Simulation summary

Q: What does PBEsol on HSE06 bands + spin-orbit coupling give for ZnBeSe₂ (R3m, #160) (ε_biax = +0.5% in the (0001) plane)?
A: The isotropic average of the electron mobility at room temperature is 170.9 cm²/(V s), the μn (∥ strain plane, avg., 300 K) is 159.3 cm²/(V s), the electron mobility μ⊥ (perpendicular to the strained plane, T = 300 K) is 194.1 cm²/(V s), the isotropically averaged hole mobility (T = 300 K) is 133.5 cm²/(V s), the mean μp within the strained plane at room temperature is 171.5 cm²/(V s) and the out-of-plane hole mobility at room temperature (normal to the strain plane) is 57.58 cm²/(V s).

Task: estimate the PBEsol on HSE06 bands + spin-orbit coupling result for alpha-Zr₂N₂S (ε_biax = +1% in the (0001) plane).
Answer: isotropic average of the electron mobility at room temperature 193.2 cm²/(V s), μn (∥ strain plane, avg., 300 K) 229.3 cm²/(V s), electron mobility μ⊥ (perpendicular to the strained plane, T = 300 K) 121.2 cm²/(V s), isotropically averaged hole mobility (T = 300 K) 190.3 cm²/(V s), mean μp within the strained plane at room temperature 177.8 cm²/(V s) and out-of-plane hole mobility at room temperature (normal to the strain plane) 215.2 cm²/(V s)

Task: estimate the PBEsol on HSE06 bands + spin-orbit coupling result for ordered Sn₀.₅Ge₀.₅O₂ (I4̄m2, #119).
Answer: isotropic average of the electron mobility at room temperature 235.6 cm²/(V s), basal-plane electron mobility at room temperature 224.5 cm²/(V s), μn (∥ c, T = 300 K) 257.8 cm²/(V s), μn (∥ strain plane, avg., 300 K) 241.2 cm²/(V s) and electron mobility μ⊥ (perpendicular to the strained plane, T = 300 K) 224.5 cm²/(V s)

Task: estimate the PBEsol on HSE06 bands + spin-orbit coupling result for ordered AlP₀.₅As₀.₅ (P4̄m2, #115) (ε_biax = +4.5% in the (001) plane) (remark: doubtful).
Answer: isotropic average of the electron mobility at room temperature 368.4 cm²/(V s), μn (∥ strain plane, avg., 300 K) 464.1 cm²/(V s) and electron mobility μ⊥ (perpendicular to the strained plane, T = 300 K) 177.1 cm²/(V s)

Task: estimate the PBEsol on HSE06 bands + spin-orbit coupling result for Janus SnSSe (P3m1).
Answer: isotropic average of the electron mobility at room temperature 99.00 cm²/(V s), basal-plane electron mobility at room temperature 97.06 cm²/(V s), μn (∥ c, T = 300 K) 102.9 cm²/(V s), μn (∥ strain plane, avg., 300 K) 97.06 cm²/(V s), electron mobility μ⊥ (perpendicular to the strained plane, T = 300 K) 102.9 cm²/(V s) and isotropically averaged hole mobility (T = 300 K) 17.98 cm²/(V s)

Task: estimate the PBEsol on HSE06 bands + spin-orbit coupling result for GaBP2 (R3m) (+3% biaxial strain in the (0001) plane).
Answer: isotropic average of the electron mobility at room temperature 229.5 cm²/(V s), μn (∥ strain plane, avg., 300 K) 245.6 cm²/(V s), electron mobility μ⊥ (perpendicular to the strained plane, T = 300 K) 197.4 cm²/(V s), isotropically averaged hole mobility (T = 300 K) 429.0 cm²/(V s), mean μp within the strained plane at room temperature 537.1 cm²/(V s) and out-of-plane hole mobility at room temperature (normal to the strain plane) 212.8 cm²/(V s)

Q: What does PBEsol on HSE06 bands + spin-orbit coupling give for ScAlN2 (P3m1)?
A: The isotropic average of the electron mobility at room temperature is 84.04 cm²/(V s), the basal-plane electron mobility at room temperature is 110.4 cm²/(V s), the μn (∥ c, T = 300 K) is 31.25 cm²/(V s), the μn (∥ strain plane, avg., 300 K) is 110.4 cm²/(V s) and the electron mobility μ⊥ (perpendicular to the strained plane, T = 300 K) is 31.25 cm²/(V s).

Task: estimate the PBEsol on HSE06 bands + spin-orbit coupling result for AlBAs₂ (P4̄m2, #115).
Answer: isotropic average of the electron mobility at room temperature 196.0 cm²/(V s), basal-plane electron mobility at room temperature 167.0 cm²/(V s), μn (∥ c, T = 300 K) 254.1 cm²/(V s), isotropically averaged hole mobility (T = 300 K) 827.5 cm²/(V s) and μh in the basal plane at room temperature 861.4 cm²/(V s)

Q: What does PBEsol on HSE06 bands + spin-orbit coupling give for chalcopyrite-type LiPN₂?
A: The isotropic average of the electron mobility at room temperature is 282.3 cm²/(V s), the basal-plane electron mobility at room temperature is 281.1 cm²/(V s), the μn (∥ c, T = 300 K) is 284.8 cm²/(V s), the longitudinal electron mobility (parallel to stress, 300 K) is 281.1 cm²/(V s) and the μn (⊥ stress, avg., 300 K) is 282.9 cm²/(V s).

Q: What does PBEsol on HSE06 bands + spin-orbit coupling give for zinc-blende aluminum phosphide (F4̄3m, #216)?
A: The isotropic average of the electron mobility at room temperature is 526.0 cm²/(V s), the longitudinal electron mobility (parallel to stress, 300 K) is 526.0 cm²/(V s), the μn (⊥ stress, avg., 300 K) is 526.0 cm²/(V s), the isotropically averaged hole mobility (T = 300 K) is 96.27 cm²/(V s), the μp (∥ stress, 300 K) is 96.27 cm²/(V s) and the 300 K mobility of holes averaged over directions perpendicular to the stress is 96.27 cm²/(V s).
In the lab, it shows an electron mobility of 80 cm²/(V s) (zincblende, 300 K, high purity).

Task: estimate the PBEsol on HSE06 bands + spin-orbit coupling result for ordered Ga₀.₂₅Al₀.₇₅N (I4̄2m, #121) (ε_biax = -1.5% in the (100) plane).
Answer: isotropic average of the electron mobility at room temperature 488.3 cm²/(V s), μn (∥ strain plane, avg., 300 K) 456.8 cm²/(V s), electron mobility μ⊥ (perpendicular to the strained plane, T = 300 K) 551.3 cm²/(V s), isotropically averaged hole mobility (T = 300 K) 41.35 cm²/(V s), mean μp within the strained plane at room temperature 45.62 cm²/(V s) and out-of-plane hole mobility at room temperature (normal to the strain plane) 32.80 cm²/(V s)
In experiments on Ga0.25Al0.75N (alloy, P63mc), the electron mobility is 26 cm²/(V s) (film, doped, 5.6e+18 carriers per cm³, 295 K, Hall mobility, Hall effect).

Task: estimate the PBEsol on HSE06 bands + spin-orbit coupling result for ordered In₀.₅Ga₀.₅N (R3̄m, #166) (+1% uniaxial deformation along [0001]).
Answer: isotropic average of the electron mobility at room temperature 580.4 cm²/(V s), longitudinal electron mobility (parallel to stress, 300 K) 602.4 cm²/(V s), μn (⊥ stress, avg., 300 K) 569.3 cm²/(V s), isotropically averaged hole mobility (T = 300 K) 64.54 cm²/(V s), μp (∥ stress, 300 K) 77.37 cm²/(V s) and 300 K mobility of holes averaged over directions perpendicular to the stress 58.12 cm²/(V s)

Q: What does PBEsol on HSE06 bands + spin-orbit coupling give for AlBN2 (P3m1) (-0.75% uniaxial strain along [1-100])?
A: The isotropic average of the electron mobility at room temperature is 138.7 cm²/(V s), the longitudinal electron mobility (parallel to stress, 300 K) is 101.7 cm²/(V s) and the μn (⊥ stress, avg., 300 K) is 157.3 cm²/(V s).

Q: What does PBEsol on HSE06 bands + spin-orbit coupling give for ordered Sc₀.₅In₀.₅N (R3̄m, #166) (shear strain of +3.6% between the [0001] and [11̄00] directions)?
A: The isotropic average of the electron mobility at room temperature is 132.3 cm²/(V s) and the isotropically averaged hole mobility (T = 300 K) is 137.4 cm²/(V s).

Q: What does PBEsol on HSE06 bands + spin-orbit coupling give for zinc-blende aluminum antimonide (at a pressure of 2 GPa)?
A: The isotropic average of the electron mobility at room temperature is 359.1 cm²/(V s) and the isotropically averaged hole mobility (T = 300 K) is 498.6 cm²/(V s).
Experimentally, AlSb (ZnS type, F-43m) at ambient pressure has an electron mobility of 200 cm²/(V s). Experimentally, AlSb (cubic, F-43m) at ambient pressure has a hole mobility of 400 cm²/(V s).

Q: What does PBEsol on HSE06 bands + spin-orbit coupling give for Sc₂InN₃ (I4̄m2, #119)?
A: The isotropic average of the electron mobility at room temperature is 538.1 cm²/(V s), the basal-plane electron mobility at room temperature is 576.9 cm²/(V s), the μn (∥ c, T = 300 K) is 460.6 cm²/(V s), the isotropically averaged hole mobility (T = 300 K) is 62.04 cm²/(V s), the μh in the basal plane at room temperature is 68.54 cm²/(V s) and the hole mobility along the c axis at room temperature is 49.05 cm²/(V s).